## cubic Laves phase ScAl2
HSE06 results
lattice parameter along the a axis: 7.565 Å
measured: a = 7.58 Å (Cu2Mg type)

## manganese phosphorus trisulfide (space group C2/m, monoclinic)
BEEF-vdW results
lattice parameter along the a axis: 6.122 Å
b-axis length: 10.603 Å
lattice parameter c: 7.177 Å
lattice angle β: 106.45 degrees
measured: a = 6.05, b = 10.52, c = 6.8 Å (monoclinic layered, powder, 300 K, diffraction, on the paper's own axes)

## SrAuSi3 (space group I4mm)
BLYP results
lattice parameter along the a axis: 4.552 Å
lattice parameter c: 10.171 Å
measured: a = 4.409, c = 9.947 Å

## Sr2Si5N8 (space group Pmn21, orthorhombic)
r2SCAN+rVV10 results
lattice parameter along the a axis: 5.697 Å
b-axis length: 6.817 Å
lattice parameter c: 9.317 Å

## Ba6BiB3S12 (space group P21/c, monoclinic)
r2SCAN+D3 results
lattice parameter along the a axis: 12.906 Å
b-axis length: 21.126 Å
lattice parameter c: 8.374 Å
lattice angle β: 101.62 degrees

## Ba4Ga4SnSe12 (space group P-421c)
vdW-DF3-opt2 results
lattice parameter along the a axis: 13.690 Å
lattice parameter c: 6.460 Å
measured: a = 13.607, c = 6.51 Å (153 K, diffraction)

## perovskite dysprosium orthoferrite
r2SCAN results
lattice parameter along the a axis: 5.600 Å
b-axis length: 7.587 Å
lattice parameter c: 5.256 Å
measured: a = 5.596, b = 7.629, c = 5.301 Å (293 K, diffraction, on the paper's own axes)

## CoGa2O4 (space group Imma)
r2SCAN+D4 results
lattice parameter along the a axis: 5.763 Å
b-axis length: 5.912 Å
lattice parameter c: 8.356 Å

## Bi2Hg3S2Cl8 (space group C2/m, monoclinic)
PBE0 results
lattice parameter along the a axis: 13.121 Å
b-axis length: 7.548 Å
lattice parameter c: 9.466 Å
lattice angle β: 116.69 degrees
measured: a = 12.938, b = 7.383, c = 9.261 Å (on the paper's own axes)

## barite-type barium chromate
PBEsol results
lattice parameter along the a axis: 9.024 Å
b-axis length: 5.481 Å
lattice parameter c: 7.275 Å
measured: a = 9.117, b = 5.526, c = 7.335 Å (powder X-ray diffraction at ambient conditions, on the paper's own axes)

## alpha-tantalum metal
vdW-DF3-opt2 results
lattice parameter along the a axis: 3.294 Å
measured: a = 3.3 Å (bcc, 298 K)

## Pd2ZrIn (space group Fm-3m)
r2SCAN+rVV10 results
lattice parameter along the a axis: 6.555 Å
measured: a = 6.553 Å (polycrystal, powder X-ray diffraction)

## silver indium telluride (space group I-42d, tetragonal)
revPBE+D3 results
lattice parameter along the a axis: 6.447 Å
lattice parameter c: 12.708 Å
measured: a = 6.43, c = 12.59 Å (chalcopyrite)

## potassium triniobate (space group Cmcm, orthorhombic)
HSE06 results
lattice parameter along the a axis: 3.784 Å
b-axis length: 21.485 Å
lattice parameter c: 8.966 Å
measured: a = 3.799, b = 21.16, c = 8.903 Å (diffraction, on the paper's own axes)

## chalcopyrite lithium gallium telluride
r2SCAN+rVV10 results
lattice parameter along the a axis: 6.335 Å
lattice parameter c: 11.754 Å
measured: a = 6.338, c = 11.701 Å (chalcopyrite, 300 K, powder XRD)

## Ag2PdO2 (space group Immm)
r2SCAN0 results
lattice parameter along the a axis: 3.004 Å
b-axis length: 4.514 Å
lattice parameter c: 10.019 Å
measured: a = 3.008, b = 4.555, c = 9.898 Å (diffraction, on the paper's own axes)

## boron subphosphide (space group R-3m, rhombohedral)
B3LYP results
lattice parameter along the a axis: 5.990 Å
lattice parameter c: 11.862 Å
measured: a = 5.984, c = 11.85 Å (rhombohedral)

## pyrite-type osmium diselenide
LAK results
lattice parameter along the a axis: 6.045 Å
measured: a = 5.946 Å (diffraction)

## α-molybdenum disilicide
HSE06 results
lattice parameter along the a axis: 3.191 Å
lattice parameter c: 7.800 Å
measured: a = 3.203, c = 7.855 Å (MoSi2 type)

## rock-salt sodium fluoride
r2SCAN+D4 results
lattice parameter along the a axis: 4.586 Å
measured: a = 4.62 Å (cubic)

## nickel thiophosphate (space group C2/m, monoclinic)
revPBE results
remark: it relaxed far from the starting structure
lattice parameter along the a axis: 5.884 Å
b-axis length: 10.193 Å
lattice parameter c: 9.521 Å
lattice angle β: 109.23 degrees
measured: a = 5.808, b = 10.095, c = 6.63 Å (powder X-ray diffraction, on the paper's own axes)

## inverse Heusler Fe2CoSi
HSE06 results
lattice parameter along the a axis: 5.718 Å
measured: a = 5.64 Å (polycrystal, 295 K, powder X-ray diffraction)

## uvarovite garnet Ca3Cr2Si3O12
revPBE results
lattice parameter along the a axis: 12.206 Å
measured: a = 11.988 Å (garnet)

## Cr3Ir intermetallic (space group Pm-3n, cubic)
r2SCAN+rVV10 results
lattice parameter along the a axis: 4.695 Å
measured: a = 4.668 Å (A15)